* Sn2Co2Ge (space group P-3m1, no. 164), at the lattice parameters of Co2Al2Ge: optB88-vdW DOS within ~0.2 eV of EF 0.359 states/eV per atom
* Al3Ta4 (space group P6/mmm, no. 191): HSE06 DOS within ~0.2 eV of EF 0.582 states/eV per atom
* ordered TaVW0.5Mo0.5 (space group P4mm, no. 99), at the lattice parameters of Ta2V2WCr: r2SCAN DOS within ~0.2 eV of EF 0.984 states/eV per atom
* Ni8CrV (space group P4/m, no. 83): BEEF-vdW (remark: doubtful: the average over energy may be far from the value at the Fermi level itself, and can even change the other way) DOS within ~0.2 eV of EF 1.378 states/eV per atom
* SnPdBaSi2 (space group I4mm, no. 107): mBEEF DOS within ~0.2 eV of EF 0.354 states/eV per atom
* Ge5C3 (space group Cm, no. 8): LDA DOS within ~0.2 eV of EF 0.110 states/eV per atom
* Ga2BaH2 (space group P-3m1, no. 164): PBEsol DOS within ~0.2 eV of EF 0.053 states/eV per atom
* Nb (space group Im-3m), +1.5% uniaxial strain along [001], other dimensions held: PBEsol DOS within ~0.2 eV of EF 1.535 states/eV per atom, mean carrier speed at the Fermi energy 5.574 10⁵ m/s, direction-averaged Drude plasma frequency 9.284 eV, ωp (basal plane) 9.324 eV, ωp ∥ c 9.203 eV, direction-averaged ρλ 3.879 10⁻¹⁶ Ω m²; vs expt.: unstrained Nb (Im-3m): plasma energy = 7.91 eV (from infrared Drude fit, optical), product of resistivity and mean free path = 3.72 10⁻¹⁶ Ω m² (the material constant of Mayadas et al.)
* DyTi2Co2 (space group I4/mmm): BEEF-vdW (remark: doubtful: the run may have ended in a false, metastable or unconverged electronic or spin state) DOS within ~0.2 eV of EF 1.850 states/eV per atom, spin polarization P close to the Fermi level -54.30 %, largest atomic spin magnetic moment 4.626 μ_B
* WAgNi4 (space group F-43m): PBEsol DOS within ~0.2 eV of EF 0.981 states/eV per atom, shear modulus (VRH average) 105.7 GPa, E_Hill 277.2 GPa, C11 358.0 GPa, C12 187.2 GPa, C44 122.0 GPa
* Pb2CuNi (space group P-3m1, no. 164): HSE06 DOS within ~0.2 eV of EF 0.339 states/eV per atom, mean carrier speed at the Fermi energy 10.92 10⁵ m/s, shear modulus (VRH average) 29.04 GPa, E_Hill 77.58 GPa, C11 108.3 GPa, C12 70.29 GPa
* La2ZnIn (space group Pmm2): HSE06 DOS within ~0.2 eV of EF 0.887 states/eV per atom, mean carrier speed at the Fermi energy 2.839 10⁵ m/s
* Ge2SiC (space group P-4m2): MS2 DOS within ~0.2 eV of EF 0.037 states/eV per atom
* AgPdNi3 (space group C2/c, no. 15): BLYP DOS within ~0.2 eV of EF 1.457 states/eV per atom, spin polarization P close to the Fermi level -75.07 %, largest atomic spin magnetic moment 0.640 μ_B
* PtTaSr (space group P4/nmm, no. 129): LDA DOS within ~0.2 eV of EF 0.740 states/eV per atom
* Al5N2As3 (space group Imm2), on the lattice of Ga5N2As3: PBEsol DOS within ~0.2 eV of EF 0.056 states/eV per atom
* VZrS4 (space group Cm, no. 8), at the lattice parameters of ZrMoS4: LDA DOS within ~0.2 eV of EF 0.582 states/eV per atom, spin polarization P close to the Fermi level 21.52 %, largest atomic spin magnetic moment 0.784 μ_B
* ZrTiNi2Ge4 (space group P4mm), at 20 GPa: rev-vdW-DF2 DOS within ~0.2 eV of EF 0.632 states/eV per atom
* Co2LaB2 (space group I4/mmm, no. 139), (001) plane strained biaxially by -1%: HSE06 DOS within ~0.2 eV of EF 0.310 states/eV per atom, E(ε) − E(0) 2.952 meV atom⁻¹, average in-plane stress (tensile positive) -3.709 GPa
* ZrAu5Sb (space group P4/mmm): rev-vdW-DF2 DOS within ~0.2 eV of EF 0.542 states/eV per atom
* SnPd2Ba (space group R-3m, no. 166): r²SCAN+D3(BJ)-ATM DOS within ~0.2 eV of EF 0.579 states/eV per atom, mean carrier speed at the Fermi energy 6.206 10⁵ m/s
* Sn6SiC (space group P3m1, no. 156), (0001) plane strained biaxially by -0.75%: HSE06 DOS within ~0.2 eV of EF 0.175 states/eV per atom, E(ε) − E(0) 1.124 meV atom⁻¹, average in-plane stress (tensile positive) -0.870 GPa
* AuSnAs (space group P3m1): rMS-RPBEl DOS within ~0.2 eV of EF 0.447 states/eV per atom
* Nb2AuC (space group R-3m): r2SCAN DOS within ~0.2 eV of EF 0.500 states/eV per atom, mean carrier speed at the Fermi energy 4.877 10⁵ m/s, direction-averaged Drude plasma frequency 4.919 eV, ωp (basal plane) 5.258 eV, ωp ∥ c 4.159 eV, direction-averaged ρλ 11.18 10⁻¹⁶ Ω m²
* Pd3Co (space group Pm-3m, no. 221): WC DOS within ~0.2 eV of EF 1.647 states/eV per atom, spin polarization P close to the Fermi level -66.30 %, largest atomic spin magnetic moment 2.101 μ_B; vs expt.: Pd3Co (alloy, Fm-3m): ordered moment = 2 μB (for Co, neutron diffuse scattering)
* SnLa3O (space group Pm-3m, no. 221), (001) plane strained biaxially by +1.6%: r2SCAN DOS within ~0.2 eV of EF 0.980 states/eV per atom, E(ε) − E(0) 5.863 meV atom⁻¹, average in-plane stress (tensile positive) 2.082 GPa
* BaCaCu2Zn2 (space group P-3m1), on the lattice of BaCaAg2Zn2: r2SCAN DOS within ~0.2 eV of EF 0.617 states/eV per atom
* GaPd3 (space group Pm-3m, no. 221): SCAN DOS within ~0.2 eV of EF 0.858 states/eV per atom, mean carrier speed at the Fermi energy 3.405 10⁵ m/s
* ordered HfIn0.5Ga0.5 (space group P4/mmm, no. 123): optB86b-vdW DOS within ~0.2 eV of EF 0.686 states/eV per atom
* Si3C2 (space group Cm, no. 8), (001) plane strained biaxially by -1.6%: HSE06 DOS within ~0.2 eV of EF 0.115 states/eV per atom, E(ε) − E(0) 5.966 meV atom⁻¹, average in-plane stress (tensile positive) -5.285 GPa
* RuB (space group P6_3/mmc, no. 194): HSE12s DOS within ~0.2 eV of EF 0.498 states/eV per atom, mean carrier speed at the Fermi energy 5.628 10⁵ m/s
* ZnInMg2Sr (space group I4mm, no. 107), at the lattice parameters of SrMg2InSn: PBEsol DOS within ~0.2 eV of EF 0.641 states/eV per atom, direction-averaged Drude plasma frequency 5.732 eV, ωp (basal plane) 5.649 eV, ωp ∥ c 5.895 eV, direction-averaged ρλ 10.92 10⁻¹⁶ Ω m², (ρλ)_ab 10.44 10⁻¹⁶ Ω m²